Simulation summary

| Crystal | Symmetry | System | Method | Calculated VBM–CBM gap [eV] | experiment |
|---|---|---|---|---|---|
| InGaAl2O6 | R3 | - | HSE06@PBE | 4.8 | - |
| hafnia | P4<sub>2</sub>/nmc | - | r²SCAN0 | 7.5 | HfO2 (phase not stated): band gap 5.8 eV (approximate value) |
| sulvanite-type copper tantalum sulfide | - | - | DFT-PBE | 1.9 | band gap 2.83 eV (powder, optical spectroscopy) |
| PdCu<sub>3</sub>As<sub>2</sub> | P-4m2 | - | DFT (LDA) | 0.0 | - |
| HfSiSn<sub>2</sub>O<sub>8</sub> | Immm | - | DFT-r2SCAN | 2.5 | - |
| V2HfTa2C5 | Imm2 | - | DFT-PBEsol | 0.0 | - |
| InGaSe<sub>2</sub> | R3m | two-dimensional (2D) nanosheet, N = 2 layers | HSE06@PBE | 1.6 | - |
| TiNbRu<sub>4</sub>Al<sub>2</sub>(10-10) surface | R-3m | film 3.7 angstroms in thickness | DFT-PBEsol | 0.0 | - |
| Ba<sub>2</sub>PdO<sub>3</sub> | - | (100) surface slab, ~10 Å thick | DFT-PBEsol | 0.0 | - |
| Ni<sub>8</sub>SnGeSi<sub>6</sub> | Amm2 | - | WC | 0.0 | - |
| LiAg<sub>3</sub>O<sub>2</sub> | Ibam | - | PBEsol+D3 | 0.7 | - |
| InAl<sub>4</sub>Sb<sub>5</sub> | R3m | - | DFT-PBEsol | 0.8 | - |